Computed values

the CoPd(11-20) surface [R-3m, no. 166] (7.9 Å thick film) was studied in DFT (PBEsol), where its E_surf equals 2.07 J/m^2.
Within DFT (PBEsol), the zinc-blende ZnS(110) surface (7.6 Å thick film) is found to have an E_surf of 0.52 J/m^2.
the Li3Cd(110) surface [Fm-3m, no. 225] (7.0 Å thick film) was studied in PBE+D3 (remark: doubtful: it includes the strain energy of another functional's geometry), where its E_surf equals 0.93 J/m^2.
Within DFT (PBE), the Ga3Al2As5(11-20) surface [R3m, no. 160] (6.1 Å thick film) is found to have an electron affinity χ of 4.82 eV.
Within DFT (PBE), the (11-20) surface of BaSrCuO2Br [R3m] (6.1 Å film) is found to have an E_vac − E_VBM of 3.06 eV.
As measured, Si3N4 (P31c) has a formation enthalpy of -828.7 kJ/mol (powder, 298.15 K, fluorine combustion calorimetry). α-Si3N4 [P31c] was studied in DFT (LDA) (remark: doubtful: it includes the strain energy of another functional's geometry), where its formation enthalpy equals -1.62 eV per atom.
Within DFT (PBE), a neutral Sc_Ta center in scandium orthotantalate [Cmmm, no. 65] (simulation box of 24 atoms) (remark: doubtful: the moment doesn't fit the electron count, so bands are partly filled on this k-mesh) is found to have a total magnetization of the cell of 0.884 μ_B and a maximum local spin moment of 0.143 μ_B.
Within MACE-MPA-0 (machine-learned potential), a neutral Vac_V center (site 3 of 3) in TaVN2 [P3, no. 143] (supercell size: 36 atoms, reference: pure elements) is found to have a formation energy of 2.02 eV.